HSE06 gives a (100)-oriented surface of FePdNi₄ (space group C2/m) (11.3 Å thick film) a N(E) within ~0.2 eV of EF of 0.284 states/eV per atom, a spin polarization near the Fermi level of -17.59 % and a maximum atom-resolved spin moment of 3.503 μB.
HSE06 predicts that a (001)-oriented surface of MnAu₅Cu₆ (space group Immm) (11.8 Å thick film) (remark: doubtful: it includes the strain energy of another functional's geometry) has an E_surf of 1.1 J/m².
optB86b-vdW gives a (001)-oriented surface of YCu₄ (space group I4/mmm) (8.9 Å thick film) a work function φ of 3.6 eV.
PBEsol gives a neutral Ga vacancy defect in CaIn₆Ga (space group P4/mmm) (relative to the pure elements, supercell of 32 atoms) an E_f of 0.3 eV.
LDA gives La₆AgGa (space group I4/mmm) a N(E) within ~0.2 eV of EF of 1.179 states/eV per atom.
HSE06 gives the (001) surface of MnGeO3 (space group C2/c) (7.7 Å film) (remark: not the ground state) an E_surf of 1.2 J/m².
HSEsol predicts that a neutral Ag interstitial in LaYAgZn (space group P4mm) (32-atom cell) has a N(E) within ~0.4 eV of EF of 0.675 states/eV per atom.
r2SCAN gives Sn-site Sb in BaPtGaSn₂ (space group I4mm) (10% Sb doping) an a-axis length of 4.795 Å, a lattice parameter c of 10.98 Å, an average of the 4 shortest interatomic distances from the doping site of 2.852 Å and a change in average atomic volume of -0.021 %.
SevenNet-0 (machine-learned potential) gives Y5AsSb4 (space group I4/mmm) a lowest Γ-point phonon frequency excluding acoustic modes (imaginary reported as negative) of 30.34 cm^-1.
vdW-DF2 predicts that the (100) surface of Sr2MgIn2 (space group P4/mbm) (15.8 Å film) has a N(E) within ~0.2 eV of EF of 0.917 states/eV per atom.
LDA predicts that a neutral H interstitial defect in Sc₈As₃Te₄S (space group R3̄m) (32-site supercell) has a N(E) within ~0.4 eV of EF of 0.458 states/eV per atom.
HSEsol predicts that a neutral B vacancy defect in a sheet of BSe (36-site supercell) (remark: doubtful) has a work function φ of 5.5 eV.
HSE12 predicts that O substituting for Cl (6-fold site) in Tl5Cl3Br2 (space group C2/m) (11.1% O) has a net magnetic moment of the simulation cell (spin only) of 1 μB.
HISS predicts that Zr-site Ti in ScHfZr₂N (space group P2/m) (1-in-12 replacement) has a N(E) within ~0.4 eV of EF of 0.637 states/eV per atom.
When undoped NiMoO4 (P2/c) is measured, the band gap is 1.7 eV (polycrystal, 295 K, optical reflectance edge). GW (G₀W₀@r²SCAN) predicts that Cu substituting for Ni in wolframite-type NiMoO4 (space group P2/c) (1 in 4) (remark: not the ground state; doubtful) has a computed widest gap in the density of states around EF of 1.334 eV.
HSE06 gives Si-site C in hexagonal WSi₂ (space group P6₂22) (1-in-18 replacement) (remark: doubtful: it includes the strain energy of another functional's geometry) a substitution energy E_sub of 4.1 eV.
BEEF-vdW gives Sr6Ga5N (space group R-3c) a N(E) within ~0.4 eV of EF of 0.425 states/eV per atom.
PBEsol predicts that a neutral N interstitial in LaFe3Ge2 (space group P63/mmc) (36-atom cell) (remark: doubtful) has a net magnetic moment of the simulation cell (spin only) of 28.16 μB.
PBEsol gives the (11-20) surface of ZnInF6 (space group R-3) (7.9 Å film) a N(E) within ~0.2 eV of EF of 1.059 states/eV per atom.
GAM gives a slab cut parallel to the (010) plane of ZrTaC₂ (thickness t ≈ 9 Å) a N(E) within ~0.2 eV of EF of 0.199 states/eV per atom.
r2SCAN predicts that In₃NSb₂ (space group I4̄m2) has a N(E) within ~0.4 eV of EF of 0.218 states/eV per atom.
HSE12s gives a (110)-oriented surface of RhCoZnAl (space group F4̄3m) (8.2 Å thick film) a computed band gap Eg of 0.0 eV.
BEEF-vdW gives a neutral Te vacancy defect (site 4 of 5) in MgCd₅STe₅ (space group P3m1) (relative to the pure elements, supercell of 36 atoms) (remark: doubtful: it includes the strain energy of another functional's geometry) an E_f of 1.8 eV.
PET-OMat-S (machine-learned potential) gives BaAg₂SiS₂Te₂ (space group C2) a formation energy per atom of -0.7 eV atom⁻¹.
PBEsol predicts that C-site N in MgScZr₂C (space group P4/mmm) (1-in-6 replacement) has a N(E) within ~0.4 eV of EF of 0.687 states/eV per atom.
r2SCAN predicts that Mo-site Na in TaMoN (space group P4/nmm) (1-in-8 replacement) has a N(E) within ~0.4 eV of EF of 0.327 states/eV per atom.
r2SCAN gives Cr-site Mn in FrCrN₂ (space group Fd3̄m) (1-in-8 replacement) (remark: doubtful) a substitution energy E_sub of 0.9 eV.
r2SCAN gives MnCuZn6 (space group P4/mmm) an a-axis length of 3.937 Å and a lattice parameter c of 6.978 Å.
PBEsol gives Gd₂CuO₄ (space group Cmce) an a-axis length of 11.85 Å, a b-axis length of 5.453 Å and a lattice parameter c of 5.452 Å.
PBEsol gives Br substituting for S in tolovkite (IrSbS) (space group P213) (1 in 8) (remark: doubtful: the moment doesn't fit the electron count, so bands are partly filled on this k-mesh) a computed widest gap in the density of states around EF of 0.944 eV and a computed energy gap between occupied and unoccupied states of 0.000 eV.
PBEsol gives Ge₉C (space group Cm) (remark: without LO-TO splitting) a highest phonon wavenumber at q = 0 (without LO–TO splitting) of 618 cm^-1.
r2SCAN gives a (110)-oriented surface of PdCuZnAl (space group P4mm) (10.7 Å thick film) a N(E) within ~0.2 eV of EF of 0.333 states/eV per atom.